Computed values

CaAuNiGe2 [I-4m2] by HSE06 hybrid DFT (remark: without LO-TO splitting) -> highest optical phonon frequency at Γ 228 cm⁻¹
orthorhombic ordered Hf0.25Ti0.75C [#65] by r2SCAN meta-GGA -> room-temperature resistivity 14.0 μΩ-cm
trigonal Hg2Mn2SeTe3 [#156] by MACE-MPA-0 (machine-learned potential) (remark: not the ground state) -> G_VRH 12.64 GPa, isotropic Young's modulus in the Voigt–Reuss–Hill (VRH) scheme 34.25 GPa, single-crystal elastic constant C11 58.29 GPa, single-crystal elastic constant C12 34.93 GPa, single-crystal elastic constant C13 26.73 GPa, single-crystal elastic constant C33 61.23 GPa
tetragonal GaInCa2As2 [#99], at 3 GPa by HSE06 hybrid DFT -> theoretical bandgap 0.00 eV
Lu2NiZn [Amm2] by DFT (PBEsol) -> DOS near EF (about ±0.2 eV) 0.756 states/eV per atom, mean carrier speed at the Fermi energy 3.284 10⁵ m/s, G_VRH 23.29 GPa, isotropic Young's modulus in the Voigt–Reuss–Hill (VRH) scheme 63.78 GPa, isotropic Poisson ratio (VRH) 0.369, polycrystalline P-wave velocity 3.322 km s⁻¹
tetragonal In2ZnSe4 [#111] by vdW-DF3-opt1 (remark: without LO-TO splitting) -> highest optical phonon frequency at Γ 210 cm⁻¹
tetragonal MnFr2I2Cl4 [#139], -0.5% biaxial strain in the (001) plane by DFT (PBEsol) -> lowest optical-branch frequency at the BZ center (negative for an imaginary mode) 32.68 cm⁻¹
monoclinic InLaSe2 [#4] by r2SCAN meta-GGA -> directionally averaged hole effective mass (harmonic mean) 0.358 mₑ
tetragonal ordered Zr2Sn0.75Ge0.25 [#107] by HSE06 hybrid DFT -> V/N 22.1 Å^3/atom
orthorhombic ordered AlP0.6As0.4 [#44], at 4 GPa by r2SCAN meta-GGA -> lowest optical-branch frequency at the BZ center (negative for an imaginary mode) 83.69 cm⁻¹, mean κ_lat (T = 300 K) 48.56 W/(m·K), orientation-averaged phonon thermal conductivity at 300 K for isotopically pure material 48.56 W/(m·K)
InCu2PSe4 [I-42m] by r²SCANh -> theoretical direct band gap 0.877 eV
hexagonal Mn2Ge [#194], +0.5% biaxial strain in the (0001) plane by DFT (PBEsol) -> V/N 12.2 Å^3/atom
trigonal AuBa2 [#164] by DFT-LDA -> ΔHf -0.48 eV per atom
V2Si [I4/mcm], on the lattice of Mo2Si by DFT-LDA -> DOS near EF (about ±0.2 eV) 1.230 states/eV per atom
cubic AuBa2As [#225] by HSE06 hybrid DFT -> V/N 31.9 Å^3/atom
ScRhAu2 [P4/mmm] by TM (remark: doubtful) -> mean carrier speed at the Fermi energy 4.322 10⁵ m/s
orthorhombic ZnBa2As2 [#72] by r2SCAN meta-GGA -> V/N 30.7 Å^3/atom; vs observed: volume 30.14 Å³/atom (200 K, diffraction)
orthorhombic SnNbTa2S8 [#25], on the lattice of Ta2NbVS8 by rVV10 -> theoretical bandgap 0.00 eV
CsSrH2F [P4/mmm], +2% biaxial strain in the (001) plane by r2SCAN meta-GGA -> length of lattice vector a 4.943 Å, lattice constant c 4.742 Å, volumetric mass density 3.461 g/cm³, average nearest-neighbor distance 2.622 Å, shortest F–X distance (X in the first shell) 2.371 Å, maximum first-shell F–neighbour separation r_max 2.371 Å
β1-Ni3Si by DFT-LDA -> DOS near EF (about ±0.2 eV) 0.529 states/eV per atom, mean carrier speed at the Fermi energy 1.549 10⁵ m/s
TiAgIn [P63/mmc] by r2SCAN meta-GGA -> V/N 18.6 Å^3/atom
trigonal GaInPSb [#156], -1% biaxial strain in the (0001) plane by DFT (PBEsol) -> DOS near EF (about ±0.2 eV) 0.195 states/eV per atom, mean carrier speed at the Fermi energy 3.600 10⁵ m/s, strain-induced change in total energy 1.747 meV atom⁻¹, half-trace of the in-plane stress tensor (compression negative) -0.968 GPa
orthorhombic ordered Sn0.2Si0.8C [#44] by DFT-LDA -> directionally averaged hole effective mass (harmonic mean) 0.591 mₑ
monoclinic Zn2Ti3ZrN2 [#6] by PET-OMat-S (machine-learned potential) -> G_VRH 75.70 GPa, isotropic Young's modulus in the Voigt–Reuss–Hill (VRH) scheme 188.4 GPa, max. Γ phonon freq. (computed cell) 585.5 cm⁻¹, energy of mixing ΔE_mix (reference states: Ti2ZnN and Zr2ZnN, both in space group R-3m) 22.62 meV atom⁻¹, isotropic Poisson ratio (VRH) 0.245, polycrystalline P-wave velocity 6.192 km s⁻¹